DFT results

## Cd3 S3 Te1 Zn1 in Pm
DFT-LDA results
remark: without LO-TO splitting
highest optical phonon frequency at Γ: 318 cm-1

## B3 Ca5 F1 O9 in Cm, ε = +1.5% along [010], all other strain components zero
MACE-MPA-0 (machine-learned potential) results
strain energy: 1.273 meV atom⁻¹
longitudinal stress in uniaxial tension (+) or compression (−): 2.066 GPa

## As1 B1 Si2 in I-42d
HSE06 hybrid DFT results
V/N: 16 Å3/atom

## Au1 Br3 Cl1 K2 in Amm2
HISS results
average DOS within approximately ±0.4 eV of the Fermi level: 0.299 states/eV per atom
max. Γ phonon freq. (computed cell): 244.5 cm-1

## Fe1 Ge2 in I4/mcm
HSE06 hybrid DFT results
remark: doubtful; without LO-TO splitting
highest optical phonon frequency at Γ: 274 cm-1

## Cl1 F1 K1 in I4/mmm
HSE06 hybrid DFT results
calculated band gap: 4.3 eV

## Ta3MoC4 in Pmmm
DFT (PBEsol) results
min. optical phonon freq. at Γ (imag. as negative): 74.47 cm-1

## As1 In3 Te4 Zn1 in P1, in the ZnIn3AsSe4 lattice
DFT (PBEsol) results
remark: doubtful
relative permittivity εr (electronic contribution, averaged over directions): 13.16
long-wavelength index of refraction (isotropic average): 3.628

## Sc1 Te1 in P63/mmc
DFT-LDA results
V/N: 23 Å3/atom
experimental value: volume 24.71 Å³/atom (293 K, diffraction)

## Si2 Ta1 Ti1 W2 in Fmm2
r²SCAN+SOC results
average DOS within approximately ±0.2 eV of the Fermi level: 0.700 states/eV per atom

## Mo2 Si3 Ti1 in Amm2
HSE06 hybrid DFT results
E_f: -0.4 eV/atom

## Cd5 S3 Te2 in I-4m2
optB88-vdW results
V/N: 30 Å3/atom

## Mo3 Ni1 in Pm-3n
HISS results
average DOS within approximately ±0.2 eV of the Fermi level: 0.710 states/eV per atom
polycrystalline shear modulus in the Voigt-Reuss-Hill approximation: 117.6 GPa
VRH Young's modulus: 310.9 GPa
stiffness matrix element C11: 552.1 GPa
stiffness matrix element C12: 161.0 GPa
stiffness matrix element C44: 82.58 GPa

## Mo1 V2 W1 in Fm-3m, P = 6 GPa
DFT-LDA results
calculated band gap: 0.0 eV

## Cd4 S2 Se1 Te1 in C2/m
optPBE-vdW results
V/N: 24 Å3/atom

## Rh1 V1 in P2/m, (001) in-plane biaxial strain of +2%, no out-of-plane cell relaxation
WC results
average DOS within approximately ±0.2 eV of the Fermi level: 0.800 states/eV per atom